First-principles data

LDA run on 3R-MoSe2 (R3m), sheet, 1 layer finished: hole effective mass (harmonic mean over directions) = 0.662 m_e
GGA-PBE run on AlRu (No. 166) finished: volume = 13.7 Å3/atom [measured: AlRu (Pm-3m): volume 13.39 Å³/atom (diffraction)]
GGA-PBE run on ordered InSb0.5As0.5 (No. 115) finished: D_calc = 5.363 g/cc, average nearest-neighbour interatomic distance = 2.749 Å, mean Sb–neighbor distance (4 nearest neighbors) = 2.840 Å, mean As–neighbor distance (4 nearest neighbors) = 2.718 Å
LDA run on delta-GaSe (No. 186), nanosheet, 3 layers finished: electron band mass = 0.12 m_e